As measured, LuBO3 (phase not stated) has a density of 6.9 g/cm³. Within DFT (r2SCAN), calcite lutetium borate is found to have a crystallographic density D_x of 6.89 g cm⁻³, a decomposition energy ΔE_d (compound minus competing phases) of 13 meV per atom and a cohesive energy E_c of 7.13 eV atom⁻¹.

Within DFT (r2SCAN), SnSi3 (P-4m2) is found to have a bulk elastic modulus of 78 GPa.

Within DFT (r2SCAN), BaMg₂Sn₂ (P4/nmm, No. 129) is found to have a volume per atom of 29.2 Å³/atom.

Within DFT (r2SCAN), Ba₂(O₂)F₂ (C2/m, No. 12) is found to have a formation energy from the elements of -3.12 eV atom⁻¹.

Within DFT (r2SCAN), the (111) surface of A15 Mo3Ge (Pm-3n) is found to have a surface energy σ of 2.76 J m-2.

V₃GaC (Cmcm, No. 63) was studied in anisotropic Eliashberg theory in PBEsol, where its superconducting transition temperature from anisotropic Eliashberg theory equals 0.8 K.

BaTi2O5 (Cmcm) was studied in DFT (r2SCAN), where its formation energy from the elements equals -3.26 eV atom⁻¹.

Li₄Ni₃Mn(PO₄)₄ (Pm, No. 6) was studied in Boltzmann equation in r²SCAN+U, where its κ_C/(κ_P + κ_C) at T = 300 K (r2SCAN+U phonon BTE) equals 13.65 % and its mean fractional linewidth ⟨Γ/ω⟩ at T = 300 K from the r2SCAN+U phonon Boltzmann equation equals 4.07 %.

Within DFT (r2SCAN), Cu₂CdSnTe₂S₂ (Fmm2, No. 42) is found to have a κ-weighted median phonon MFP (r2SCAN, BTE, 300 K) of 99.6 nm and a four-phonon contribution to the total scattering rate of heat-carrying phonons at 300 K (r2SCAN) of 17.5 %.

BaNd2NiO5 (Immm) was studied in r²SCAN, with a whole hole, where its O K-edge XANES first-peak cross section (full core hole) equals 1.187 Mb, its full-core-hole first-peak position in O 1s XAS equals 534.5 eV, its energy of the first inflection in the oxygen K-edge XANES in the full core-hole (FCH) approximation equals 530.1 eV and its position of the oxygen K-edge absorption maximum in the full core-hole (FCH) approximation equals 534.5 eV.

Within r²SCAN+rVV10, AgBiP2S6 (P-1) is found to have a formation energy from the elements of -0.35 eV atom⁻¹.

Within Boltzmann equation in the hybrid HSE06, with O's mass set to 40, strontianite (strontium carbonate) (temperature: 300, mass of: O, mass: 40.0) is found to have a HSE06 Boltzmann-transport mean phonon thermal conductivity at 300 K with mass substitution on one element of 1.87 W/(m·K), a largest principal value of the HSE06 BTE lattice thermal conductivity tensor at 300 K after mass substitution on one element of 1.98 W/(m·K), a lattice thermal conductivity along the least conductive direction at 300 K (BTE, HSE06, atomic mass of one element changed) of 1.75 W/(m·K), a ratio of maximum to minimum directional lattice thermal conductivity at 300 K from the Boltzmann transport equation with HSE06 and a modified atomic mass for one element of 1.13, a mean lattice thermal conductivity κ_l at 300 K from HSE06 Boltzmann transport, with all elements monoisotopic and one assigned a different mass of 1.93 W/(m·K) and a phonon ⟨Γ/ω⟩ at 300 K (HSE06, BTE, modified mass for one element) of 3.37 %.

Within G0W0@r²SCAN (with r²SCAN's spin-orbit coupling added), Sr₄PdO₆ (R-3c, No. 167) is found to have a calculated G0W0+SOC direct band gap of 3.71 eV and a calculated G0W0+SOC direct–fundamental gap difference of 0.00 eV.

Within r²SCANh, Cu2CdSiSeS3 (Cm) is found to have a formation energy from the elements of -0.64 eV atom⁻¹.

Within DFT (r2SCAN), Sc₂TiO₅ (Amm2, No. 38) is found to have a shear modulus μ of 71 GPa and a modulus of elasticity of 188 GPa.

Within DFT (r2SCAN), magnesium indium oxide (Imma, No. 74) is found to have a crystallographic density D_x of 6.02 g cm⁻³, a decomposition energy ΔE_d (compound minus competing phases) of 33 meV per atom and a cohesive energy E_c of 4.69 eV atom⁻¹.

MoSb14O24 (P1) was studied in r²SCANh, where its formation energy from the elements equals -1.40 eV atom⁻¹.

Within r²SCAN+rVV10, Cu₂BeGeTe₄ (I-4, No. 82) is found to have a crystallographic density D_x of 5.92 g cm⁻³, a decomposition energy ΔE_d (compound minus competing phases) of 10 meV per atom and a cohesive energy E_c of 3.47 eV atom⁻¹.

thallium bismuth selenide (R-3m, No. 166) was studied in r²SCAN+rVV10, where its highest principal lattice thermal conductivity (LTC) at 300 K from an r2SCAN phonon BTE calculation equals 1.18 W/(m·K).

GdNiSi3 (Cmmm) (transition: Néel) was studied in r²SCAN+U linear response, where its linear-response MFA antiferromagnetic transition temperature T_N equals 40 K, its Curie-Weiss temperature from linear response equals -33 K, its linear-response magnon bandwidth W equals 4 meV and its linear-response magnon speed equals 1.5 km s⁻¹.

Within DFT (r2SCAN), Th₅Pd₂ (20-1) (C2/c, No. 15) is found to have a surface energy σ of 1.13 J m-2.

Ti₃SiO₈ (I-42m, No. 121) was studied in DD-r²SCANH, where its DD-r²SCANH E_g(min. direct) − E_g(fundamental) equals 0.05 eV.

Within r²SCAN+rVV10, Sc3SbTe3 (I4132) is found to have a formation energy from the elements of -1.34 eV atom⁻¹.

Ca₂ZnSe₂S (Cmc2₁, No. 36) was studied in hybrid DFT (HSE06), where its calculated electronic band gap equals 3.15 eV.

Lu₂Mo₂C₃ (101) (C2/m, No. 12) was studied in DFT (r2SCAN), where its surface energy σ equals 2.18 J m-2.

Within hybrid DFT (HSE06), In2AlSb3 (I-4m2) is found to have a HSE06 lattice thermal conductivity in the a direction at 300 K from the phonon BTE of 15.50 W/(m·K), a κ_lat along the b axis at 300 K from the phonon Boltzmann equation in HSE06 of 15.50 W/(m·K), a component of the lattice thermal conductivity tensor along c at 300 K (DFT-HSE06, BTE) of 9.57 W/(m·K), a phonon mean free path at 50% cumulative lattice thermal conductivity at 300 K (BTE, HSE06) of 320.8 nm, a mean phonon thermal conductivity κ_ph at 300 K for isotopically pure material (Boltzmann transport, HSE06) of 13.61 W/(m·K) and a four-phonon scattering rate normalized to the total rate for heat-carrying phonons at 300 K (BTE at the HSE06 level) of 16.1 %.

DyMnFe (121) (Imma, No. 74) was studied in DFT (r2SCAN), where its surface energy σ equals 1.36 J m-2.

Experimentally, ZnMoO4 (P-1) has a volume of 14.27 Å³/atom (diffraction). Within r²SCAN+rVV10, monoclinic zinc molybdate is found to have a volume per atom of 10.8 Å³/atom.

ZnAl₂ (P-3m1, No. 164) was studied in phonons alone in r²SCAN, at 300 K, where its electron λ_mfp (300 K, r2SCAN, any SOC correction applied) equals 17.4 nm and its intrinsic (phonon-limited) resistivity ρ_e-ph at T = 300 K (r²SCAN plus SOC correction, if any) equals 3.73 uOhm cm.

Within DFT (r2SCAN), bismuth nickelate (11-3) (P2₁/c, No. 14) is found to have an E_vac − E_F of 5.59 eV.

Within r²SCAN+rVV10, the (01-18) surface of ZnAlPS (R3m) is found to have a surface energy σ of 0.96 J m-2.

Within r²SCAN's bands with HSE06's correction to the gap (with spin-orbit coupling), Si₃As₄ (P-43m, No. 215) (temperature: 600, carriers: holes, doping: 19) is found to have a calculated fundamental gap including spin–orbit effects of 0.88 eV.